GaIn5S8 in I-4, no. 82, -1% uniaxial strain along [110]
functional: DFT-PBEsol
average DOS within approximately ±0.4 eV of the Fermi level: 0.246 states/eV per atom
strain energy: 0.444 meV atom⁻¹
σ (uniaxial, tension positive): -0.636 GPa

CHfInNb in P-3m1, no. 164
functional: DFT-HSE06
mean atomic volume: 17 Å3/atom

Ca3S7SeZn5 in P3m1, no. 156
functional: PET-MAD-S 1.6 (machine-learned potential)
mean atomic volume: 24 Å3/atom

RhY in P63/mmc, no. 194
functional: DFT-r2SCAN
density ρ: 7.217 g cm⁻³
average nearest-neighbour interatomic distance: 2.823 angstrom
a: 4.204 angstrom
lattice parameter c: 5.768 angstrom

cubic AsB in F-43m, no. 216, -3% uniaxial strain along [001]
functional: DFT-PBEsol
mean atomic volume: 13 Å3/atom
experiment: unstrained AsB (F-43m): volume = 13.63 Å³/atom (diffraction)

BaGa2Pd2Y in P-3m1, no. 164
functional: WC
average DOS within approximately ±0.2 eV of the Fermi level: 0.740 states/eV per atom

Cu2Mo in P6/mmm, no. 191
functional: DFT-PBEsol
remark: doubtful
bare c-axis plasma frequency ω_p,c: 6.832 eV

BaCl2N4Sr3 in P1, no. 1
functional: DFT-PBEsol
average DOS within approximately ±0.4 eV of the Fermi level: 0.383 states/eV per atom
Voigt–Reuss–Hill shear modulus: 23.54 GPa
E_Hill: 60.37 GPa
maximum zone-centre phonon frequency ω_max of the modelled cell: 1297 cm^-1
E_mix (ref. Sr2N2Cl and Ba2N2Cl, both C2/c): 6.741 meV atom⁻¹
VRH Poisson's ratio: 0.282

MgO3Zr in R-3c, no. 167
functional: DFT-HSE06
remark: doubtful: two programs disagree under PBEsol
lattice parameter c: 14.28 angstrom

AlInZn2 in P4/mmm, no. 123
functional: DFT-PBEsol
remark: doubtful
Fermi velocity averaged over the Fermi surface: 10.72 10⁵ m/s

LuOY3 in Pm-3m, no. 221
functional: rVV10
mean atomic volume: 24 Å3/atom

AlCuPt2 in P4mm, no. 99
functional: PET-MAD-S 1.6 (machine-learned potential)
minimum optical phonon frequency ω_min at the Γ point (imaginary modes negative): 84.63 cm^-1

Ge2Sn in P-3m1, no. 164
functional: DFT-r2SCAN
a: 4.233 angstrom
lattice parameter c: 10.38 angstrom
density ρ: 5.445 g cm⁻³
average nearest-neighbour interatomic distance: 2.512 angstrom

SSe2Sr3 in Immm, no. 71
functional: PET-OMAD-S (machine-learned potential)
mean atomic volume: 29 Å3/atom

La3Zn in P4/mmm, no. 123
functional: DFT-HSE06
remark: doubtful: it includes the strain energy of another functional's geometry
formation energy: -0.2 eV atom⁻¹

Ga3PNSb in Cm
functional: DFT-r2SCAN
formation energy: -0.1 eV atom⁻¹

Cs3NbO9Ta2 in Cmmm, no. 65
functional: DFT-PBEsol
m_e*: 0.40 m₀

AlY2Zn in P4/mmm, no. 123
functional: DFT (LDA)
average DOS within approximately ±0.2 eV of the Fermi level: 0.609 states/eV per atom
Fermi velocity averaged over the Fermi surface: 3.247 10⁵ m/s

Al5As2In3P6 in R3m, no. 160
functional: DFT-r2SCAN
remark: doubtful
lattice thermal conductivity (κ_xx + κ_yy + κ_zz)/3 at 300 K: 24.36 W/(m·K)
κ_ph ∥ c at 300 K: 11.18 W/(m·K)
average lattice thermal conductivity of the isotopically pure crystal at 300 K: 24.40 W/(m·K)

CHfN3Ta3 in Pm-3m, no. 221
functional: DFT (LDA)
minimum optical phonon frequency ω_min at the Γ point (imaginary modes negative): 110.7 cm^-1

Ru5Ta in Cmmm, no. 65
functional: DFT-PBEsol
mean atomic volume: 14 Å3/atom

InSiTi6 in P-6m2, no. 187
functional: DFT-r2SCAN
intrinsic resistivity at 300 K: 123 μΩ·cm

As2GaSb in R-3m, no. 166, on the lattice of GaAlAs2
functional: PET-MAD-S 1.6 (machine-learned potential)
minimum optical phonon frequency ω_min at the Γ point (imaginary modes negative): 101.6 cm^-1

Sc2PtAg in P4/mmm
functional: MS2
remark: doubtful
average DOS within approximately ±0.2 eV of the Fermi level: 0.621 states/eV per atom

HLiSZn in R-3m, no. 166
functional: DFT-PBEsol
c13: 24.34 GPa
c33: 48.42 GPa
c44: 22.87 GPa
VRH Poisson's ratio: 0.259
polycrystalline longitudinal sound velocity: 4.900 km/s
polycrystalline shear wave velocity: 2.794 km/s

CaNbO6Ta in Cm, no. 8
functional: DFT-PBEsol
mean atomic volume: 14 Å3/atom

skippenite (Bi2Se2Te) in R-3m, no. 166, +0.75% biaxial strain in the (0001) plane
functional: r2SCAN+D3(BJ)
computed minimum direct energy gap: 0.954 eV
experiment: unstrained Bi2Se2Te (alloy, R-3m): band gap = 0.25 eV (ARPES at 10-80 K)

Mn2P in I4/mcm, no. 140, +1.2% shear strain between [001] and [110]
functional: DFT-HSE06
minimum optical phonon frequency ω_min at the Γ point (imaginary modes negative): 217.6 cm^-1

Fe3PbSi2 in P-6m2
functional: DFT-PBEsol
c13: 82.44 GPa
c33: 247.8 GPa
c44: 28.50 GPa
largest single-site spin moment (m_max): 1.457 μB
VRH Poisson's ratio: 0.356
polycrystalline longitudinal sound velocity: 5.195 km/s

BaSr4N2Se2 in C2/m
functional: MACE-MPA-0 (machine-learned potential)
Voigt–Reuss–Hill shear modulus: 20.97 GPa
E_Hill: 54.11 GPa
VRH Poisson's ratio: 0.290
polycrystalline longitudinal sound velocity: 4.011 km/s
polycrystalline shear wave velocity: 2.180 km/s
elastic-constant Debye temperature T_D: 238.0 K

CdCs2MgSe6Y2 in Amm2, no. 38, on the lattice of Cs2Y2MgZnSe6
functional: MS-B86bl
computed minimum direct energy gap: 2.815 eV

Ag3Cu2 in Fmmm, no. 69
functional: PET-MAD-S 1.6 (machine-learned potential)
mean atomic volume: 15 Å3/atom